Calculated properties

* ScSe (P63/mmc), at the lattice parameters of ScTe: r²SCAN DOS within ~0.2 eV of E_F 0.767 states/eV per atom, mean Fermi speed 3.135 10⁵ m/s, arithmetic mean of the Voigt and Reuss shear moduli 24.22 GPa, VRH Young's modulus 56.12 GPa, C11 52.23 GPa, C12 -0.86 GPa
* CdHgSe2 (R3m): PBEsol C44 12.59 GPa, Voigt-Reuss-Hill Poisson ratio ν_VRH 0.371, longitudinal wave speed c_L in a polycrystal 3.228 km s⁻¹, aggregate shear-wave velocity V_S 1.460 km s⁻¹, Θ_D (elastic) 160.3 K
* NaCl-type SrS, pressure: 4 GPa: PBEsol atomic volume 24.9 A^3/atom [measured: SrS (Fm-3m) at ambient pressure: volume = 27.27 Å³/atom (diffraction)]
* AlBP2 (R3m): PBEsol B_0 108 GPa
* MgAl2O4 spinel: PET-OMAD-S (machine-learned potential) atomic volume 9.5 A^3/atom [measured: volume = 9.87 Å³/atom (diffraction)]
* HfMoCP (P3m1): PBEsol DOS within ~0.2 eV of E_F 0.447 states/eV per atom, mean Fermi speed 3.198 10⁵ m/s, arithmetic mean of the Voigt and Reuss shear moduli 124.6 GPa, VRH Young's modulus 314.8 GPa, C11 355.7 GPa, C12 133.1 GPa
* cubic BAs (F-43m): HSE06@PBE computed bandgap energy 1.84 eV [measured: band gap = 1.83 eV (zincblende, single crystal, UV-Vis transmission)]
* VRuSi (F-43m): PET-OMAD-S (machine-learned potential) (remark: without LO-TO splitting) ω_max(Γ) 307 cm-1
* half-Heusler NbFeSb: LDA E_f -0.50 eV per atom
* W2PtAl5 (P4/mmm): PBEsol cell length a 3.835 Å, unit-cell parameter c 8.151 Å, ρ 9.662 g/cm³, nearest-neighbor distance averaged over all atoms 2.712 Å
* In3P2As (I-4m2): LDA atomic volume 25.5 A^3/atom
* HfMoCO (P3m1), on the lattice of HfMoCN: r²SCAN computed bandgap energy 0.00 eV
* MgZnSe2 (P3m1): MS2 m_e* 0.16 m_e
* AlWC2 (P-6m2): r²SCAN (remark: doubtful) electron-phonon coupling strength λ 0.357
* diamond cubic Sn, pressure: 2 GPa: GFN1-xTB (tight binding) (remark: without LO-TO splitting) ω_max(Γ) 221 cm-1 [measured: Sn (alpha (diamond cubic), Fd-3m): highest zone-centre phonon = 196.7 cm⁻¹ (film, 300 K, Raman mapping)]
* SnSi3 (P3m1), +2% biaxial strain in the (0001) plane: PBE atomic volume 24.7 A^3/atom